formula & symmetry & theory & result & measured \\
\hline
monoclinic GaTe & - & r2SCAN & high-frequency dielectric constant 7.82 & electronic permittivity = 6.2 \\
Bi₂Pb₃S₆ & Cmcm & optB88-vdW & K_0 52 GPa & - \\
MnBi₂Te₄ & R3̄m & vdW-DF-cx & lattice constant a 4.288 Å; c-axis length 40.619 Å & a = 4.314, c = 40.741 Å \\
strontianite (SrCO₃) & Pnma & PBE+D3 & lattice constant a 6.029 Å; unit-cell parameter b 5.129 Å; c-axis length 8.429 Å & a = 5.11 Å (oP20, on the paper's own axes) \\
celestite (SrSO₄) & - & r²SCAN0 & calculated band gap 9.5 eV & - \\
7M-Ta₂Ca₂O₇ & - & revPBE & cell volume per atom 14 Å3/atom & Ta2Ca2O7 (Fd-3m): volume = 12.67 Å³/atom (diffraction) \\
marcasite FeTe₂ & Pnnm & r²SCAN+D3 & enthalpy of formation -0.1 eV per atom & formation enthalpy = -17.3 kcal/mol, or -0.25 eV/atom (ε, 298 K) \\
rock salt AgBr & - & BLYP & maximum phonon frequency at Γ with the non-analytical term correction 107 cm^-1; wavenumber of the LO mode at the zone centre 107 cm^-1 & zone-centre LO phonon = 138 cm⁻¹ (NaCl type) \\